DFT results

TaN (space group P-62m) (+2% biaxial strain in the (0001) plane) was studied in PBEsol (remark: doubtful: the k-mesh, or the interpolation on it, may be too coarse), where its density of states within about 0.2 eV of the Fermi level equals 0.099 states/eV per atom.
Ge<sub>2</sub>Si<sub>5</sub>C (space group Pmm2, orthorhombic) (+5.4% [010]/[001] shear strain) was studied in PET-OMat-S (machine-learned potential), where its energy relative to the unstrained cell equals 12.66 meV/atom and its shear stress equals 4.081 GPa.
Within PBE, Pd<sub>12</sub>Sn<sub>3</sub>Sb (space group Pmm2, orthorhombic) is found to have a density of states within about 0.4 eV of the Fermi level of 0.464 states/eV per atom.
Within LDA, Mo2SSe3 (space group P3m1) (+4.5% shear strain between [1-100] and [11-20]) is found to have a hole mass (harmonic mean over directions) of 0.891 m_e, an energy relative to the unstrained cell of 9.341 meV/atom and a shear stress of 3.501 GPa.
TaNb2C3 (space group Immm) was studied in r2SCAN, where its density equals 9.947 g/cm³, its mean distance to the nearest neighbour equals 2.228 Å, its lattice constant a equals 3.164 Å, its lattice constant b equals 4.474 Å, its lattice constant c equals 9.498 Å and its mean distance from the C site to its 6 nearest neighbours equals 2.238 Å.
Within LDA, ordered In2S0.5Se0.5Te2 (space group C2/m, monoclinic) is found to have a density of states within about 0.2 eV of the Fermi level of 0.361 states/eV per atom.
Within PET-MAD-S 1.6+D3(BJ) (machine-learned potential), GaIn<sub>3</sub>N<sub>4</sub> (space group P3m1, trigonal) is found to have a formation energy of -0.2 eV per atom.
Ni<sub>4</sub>AgCuSn<sub>2</sub> (space group P4/mmm, tetragonal) was studied in PBEsol, where its calculated band gap equals 0.0 eV.
Within PBEsol, HfV<sub>2</sub>C<sub>3</sub> (space group C2/m, monoclinic) is found to have a density of states within about 0.4 eV of the Fermi level of 0.466 states/eV per atom.
rock-salt mercury telluride (space group Fm-3m, cubic) was studied in PBEsol, where its elastic constant C44 equals 14.80 GPa, its Poisson's ratio (Hill average) equals 0.352, its longitudinal speed of sound in a polycrystal equals 2.924 km/s, its transverse speed of sound in a polycrystal equals 1.397 km/s and its elastic Debye temperature equals 155.7 K. When HgTe (F-43m) is measured, the Poisson's ratio is 0.344 (isotropic average of measured elastic constants) and the longitudinal speed of sound is 2.76 km/s (298 K). When HgTe (zincblende, F-43m) is measured, the Debye temperature is 143 K (T → 0 limit, from elastic constants, ultrasonic pulse superposition).
Within SevenNet-0 (machine-learned potential), ThCo<sub>2</sub>Ge<sub>2</sub> (space group P4/nmm, tetragonal) is found to have an elastic constant C44 of 32.91 GPa, a Poisson's ratio (Hill average) of 0.410, a longitudinal speed of sound in a polycrystal of 4.227 km/s, a transverse speed of sound in a polycrystal of 1.654 km/s and an elastic Debye temperature of 218.4 K.
Within r²SCAN+D3(BJ), Al<sub>2</sub>NAs (space group P3m1, trigonal) is found to have a density of states within about 0.4 eV of the Fermi level of 0.216 states/eV per atom.
Li<sub>2</sub>TaAsO<sub>6</sub> (space group R3, rhombohedral) was studied in revTPSS, where its calculated band gap equals 3.0 eV.
Within PBE, BeZnSeTe (space group P3m1) (+1.5% biaxial strain in the (0001) plane) (remark: doubtful) is found to have a mean electronic relative permittivity of 7.291.
Within PBEsol, Na8IrPtO8 (space group P4/m) is found to have a lattice constant a of 7.117 Å, a lattice constant c of 4.683 Å, a density of 4.894 g/cm³, a mean distance to the nearest neighbour of 2.090 Å, a shortest distance from Pt to its first shell of neighbours of 1.962 Å and a longest distance from Pt to its first shell of neighbours of 1.962 Å.
Within PBEsol, tetragonal CsAuCl3 perovskite (space group I4/mmm) (+1.6% uniaxial strain along [001]) (remark: without LO-TO splitting) is found to have a highest zone-center phonon of 329 cm⁻¹.
Within r2SCAN, hcp Pd (space group P63/mmc) (+1% biaxial strain in the (10-10) plane) is found to have a density of states within about 0.2 eV of the Fermi level of 2.150 states/eV per atom, a mean Fermi velocity of 2.658 10⁵ m/s, an energy relative to the unstrained cell of 1.050 meV/atom and a mean in-plane stress, positive in tension of 1.704 GPa.
Ga4Al4As7Sb (space group Pm) was studied in PET-MAD-S 1.6 (machine-learned potential), where its volume equals 24 Å³ per atom.
RuNb3O8 (space group Immm) was studied in PBE (remark: doubtful: it includes the strain energy of another functional's geometry), where its formation energy equals -2.3 eV per atom.
NbHfSiGe (space group Pmmm, orthorhombic) was studied in PBE, where its formation energy equals -0.4 eV per atom.
TaMnFe (space group Amm2, orthorhombic) (-3% axial strain in the [100] direction) was studied in r2SCAN, where its density of states within about 0.4 eV of the Fermi level equals 0.919 states/eV per atom, its spin polarisation near the Fermi level equals 21.10 % and its largest spin moment on one atom equals 1.954 μB.
Mn<sub>3</sub>Fe<sub>3</sub>Sn<sub>2</sub> (space group P-6m2, hexagonal) was studied in SevenNet-l3i5 (machine-learned potential), where its elastic constant C44 equals 51.25 GPa.
Li<sub>4</sub>TiS<sub>4</sub> (space group I-42m, tetragonal) was studied in PBEsol, where its density equals 1.865 g/cm³, its mean distance to the nearest neighbour equals 2.349 Å, its lattice constant a equals 5.859 Å, its lattice constant c equals 10.58 Å and its mean distance from the Li site to its 4 nearest neighbours equals 2.483 Å.
TaSi5C6 (space group P3m1) was studied in rev-vdW-DF2, where its calculated band gap equals 0.0 eV.